* Mg2HfTiO6 [R3], +1.5% uniaxial strain along [0001], other dimensions held: r2SCAN (remark: without LO-TO splitting) maximum zone-center phonon frequency (no LO-TO splitting) 764 cm-1
* tetragonal CaPdGa₂Ge [#107]: LDA DOS within ~0.2 eV of E_F 0.320 states/eV per atom
* triclinic Al₃InS₂Se₄ [#1]: r2SCAN electron band mass 0.28 m_e
* Be2Cd3STe4 [Imm2], at 8 GPa: PBEsol volume 23.5 Å³ per atom
* Ag2TlPO4 [I-42m]: HSEsol (remark: without LO-TO splitting) maximum zone-center phonon frequency (no LO-TO splitting) 998 cm-1
* orthorhombic Ba₃SiO [#74]: r2SCAN calculated smallest valence-to-conduction band gap at the same k-point 0.229 eV
* rhombohedral BaMg₂P₂O₈ [#148]: optB86b-vdW (remark: doubtful: it includes the strain energy of another functional's geometry) enthalpy of formation -2.93 eV atom⁻¹
* tetragonal KInTe₂ [#140]: PBEsol crystal density 5.108 g/cm3, average nearest-neighbor distance 3.026 Å, cell length a 8.554 Å, c 7.271 Å, K-site bond length averaged over the 10 nearest neighbours 3.633 Å; vs expt.: a = 8.52, c = 7.39 Å
* trigonal BaLuO₆I [#149], under biaxial strain of +3% in the (0001) plane: MACE-MPA-0 (machine-learned potential) frequency of the lowest Γ-point optical mode (negative values denote imaginary frequencies) 77.19 cm-1
* tetragonal Hf₅Cd [#123], ε = +2% along [100], all other strain components zero: r2SCAN DOS within ~0.2 eV of E_F 1.090 states/eV per atom, elastic strain energy 4.665 meV/atom, σ (uniaxial, tension positive) 3.335 GPa
* Zn5S2Se3 [Imm2], -2.4% uniaxial strain along [010]: HSE06 calculated smallest valence-to-conduction band gap at the same k-point 2.694 eV; vs expt.: ZnS0.4Se0.6 (alloy, F-43m): band gap = 2.83 eV (film, optical transmittance)
* monoclinic InAl₃P₂Sb₂ [#8], shear strain of +1.5% between the [010] and [001] directions: PBEsol frequency of the lowest Γ-point optical mode (negative values denote imaginary frequencies) 41.57 cm-1
* rhombohedral Ga₃Al₄P₆Sb [#160]: LDA (remark: doubtful: it includes the strain energy of another functional's geometry) enthalpy of formation -0.43 eV atom⁻¹
* trigonal Ga₂AlP₂As [#156], (0001) biaxial strain, ε_∥ = +3.6%, ε_⊥ = 0: DSH calculated bandgap 1.76 eV
* cubic NaSrBi [#216]: LDA (remark: doubtful) harmonic mean of the directional hole effective masses 2.944 m_e
* Na4Ni3Pd3 [Cm]: PBEsol+DMFT calculated bandgap 0.00 eV
* AlZrTa [Cmme]: r2SCAN (remark: without LO-TO splitting) maximum zone-center phonon frequency (no LO-TO splitting) 323 cm-1
* Cs2KNaOI2 [Immm], -2.4% biaxial strain in the (001) plane: r2SCAN frequency of the lowest Γ-point optical mode (negative values denote imaginary frequencies) 24.68 cm-1, mean clamped-ion dielectric constant 3.043, n_∞ (orientational average) 1.744
* NiAl2 [I4/mcm]: r2SCAN+rVV10 volume 13.5 Å³ per atom
* orthorhombic Ga₅AlP₄Sb₂ [#25]: PBEsol+D3(BJ) (remark: doubtful) electron band mass 0.10 m_e
* ScCu5 [F-43m]: PBEsol frequency of the lowest Γ-point optical mode (negative values denote imaginary frequencies) 92.04 cm-1, EPC constant λ 0.383, electron mean free path (EMFP) at 300 K 6.135 nm
* tetragonal ordered Sn₀.₇₅Ge₀.₂₅O₂ [#115], under biaxial strain of +1% in the (110) plane: r2SCAN cell length a 3.930 Å, c 10.05 Å, crystal density 5.960 g/cm3, average nearest-neighbor distance 1.983 Å, smallest first-neighbour distance of tin 2.035 Å, distance from tin to the furthest atom in its first coordination sphere 2.110 Å
* monoclinic Ag₃NbS₂TeSe [#8], (001) biaxial strain, ε_∥ = +2%, ε_⊥ = 0: HSE06 calculated smallest valence-to-conduction band gap at the same k-point 2.560 eV
* B2 TiCo [#221], under biaxial strain of +2% in the (110) plane: MEAM (force field) volume 12.8 Å³ per atom